{"formula": "BiSb3Te6", "sg": "R-3m", "xc": "r2SCAN+rVV10", "volume per atom [Å3/atom]": 33.4}
{"formula": "K2Cu2TiS4", "sg": "P42/mcm, No. 132", "xc": "r²SCAN", "volume per atom [Å3/atom]": 21.9}
{"formula": "Cd5Zn(SH)S5Cl", "sg": "Cmc21, No. 36", "xc": "HSE06+D3", "volume per atom [Å3/atom]": 22.0}
{"formula": "ScSbO4", "sg": "P21/c, No. 14", "xc": "r2SCAN+rVV10", "volume per atom [Å3/atom]": 11.7}
{"formula": "Mg29Ga2Te32", "sg": "P-42m, No. 111", "xc": "r2SCAN+rVV10", "volume per atom [Å3/atom]": 33.4}
{"formula": "Ba4SrH4(CN2)3", "sg": "C2/m, No. 12", "xc": "r²SCAN", "volume per atom [Å3/atom]": 19.8}
{"formula": "Na2Mg2Zr8In3N4", "sg": "P3m1, No. 156", "xc": "r²SCAN", "volume per atom [Å3/atom]": 19.3}
{"formula": "chalcopyrite In0.5Ga0.5P", "sg": "I-42d, No. 122", "xc": "r2SCAN+rVV10", "volume per atom [Å3/atom]": 22.6}
{"formula": "gamma-MnO2", "sg": "C2/m, No. 12", "xc": "r2SCAN+U", "volume per atom [Å3/atom]": 9.7, "expt.": "volume 9.73 Å³/atom (diffraction)"}
{"formula": "Ir2ZnTe", "sg": "P4/nmm, No. 129", "xc": "r²SCAN", "volume per atom [Å3/atom]": 19.7}
{"formula": "Ta7S", "sg": "P4/nmm, No. 129", "xc": "r2SCAN+rVV10", "volume per atom [Å3/atom]": 17.6}
{"formula": "PdHf8Ti15O48", "sg": "Cm, No. 8", "xc": "r²SCAN", "volume per atom [Å3/atom]": 11.5}
{"formula": "Nb3Ni2Si", "sg": "Imma, No. 74", "xc": "r²SCAN", "volume per atom [Å3/atom]": 14.4}
{"formula": "BN2S2OF7", "sg": "P21/m", "xc": "r2SCAN+rVV10", "volume per atom [Å3/atom]": 12.8}
{"formula": "NaCu2Ga3", "sg": "P4/nmm, No. 129", "xc": "r2SCAN+rVV10", "volume per atom [Å3/atom]": 18.5}
{"formula": "Cs3Ta14W8Sn2Sb4", "sg": "C2/m, No. 12", "xc": "r2SCAN+rVV10", "volume per atom [Å3/atom]": 22.7}